compound, space group, case, functional, result, experimental value
Na-Ag compound NaAg2, Fd-3m, -, DFT-PBE, formation enthalpy -0.10 eV/atom, -
15R-SiC, R3m, -1% biaxial strain in the (0001) plane, PET-OMat-S (machine-learned potential), strain energy 3.883 meV per atom; average in-plane stress (tensile positive) -6.054 GPa, -
nickel rhodium fluoride (NiRhF5), Cmcm, -, PBE+U, formation enthalpy -1.94 eV/atom, -
Sr2InTaO6, C2/m, +1% biaxial strain in the (100) plane, DFT-PBE, maximum distance from Sr to its first-shell neighbors 2.651 angstrom; lattice strain Δd/d0 of the (100) planes -0.730 %, -
tantalum molybdenum zinc germanide (Ta3Mo3ZnGe), R3, uniaxial strain ε = +1.6% along [0001], PET-OMAD-S (machine-learned potential), V/N 15.8 A^3/atom, -
zinc tin oxide (ZnSnO3), R-3, using the ZnGeO3 cell parameters, rigid-ion Morse (force field), elastic stiffness constant C44 120.8 GPa, -
strontium zirconium zinc germanide (SrZrZn6Ge3), P-6, -, BLYP, density of states within about 0.4 eV of the Fermi energy 0.301 states/eV per atom, -
sodium copper fluoride (Na2CuF4), P2_1/c, "uniaxial [010] strain of +3%, laterally clamped", PBE+D4, calculated band-gap energy 2.27 eV, -
yttrium indium gallium nitride (YInGa4N6), Cm, -, GW (G0W0 from PBEsol), calculated band-gap energy 2.14 eV, -
gallium aluminum phosphide (GaAlP2), R3m, under biaxial strain of +1% in the (11-20) plane, GFN1-xTB (tight binding), V/N 22.2 A^3/atom, -
gallium sulfide (GaS), Fm-3m, -, r2SCAN+rVV10, calculated band-gap energy 0.00 eV, "GaS (beta, hexagonal layered, P63/mmc): band gap = 2.62 eV (single crystal, 10 K, optical transmission)"
C5Si4Sn, P3m1, -, GFN1-xTB (tight binding), elastic stiffness constant C13 80.29 GPa; elastic stiffness constant C33 421.7 GPa; elastic stiffness constant C44 92.60 GPa, -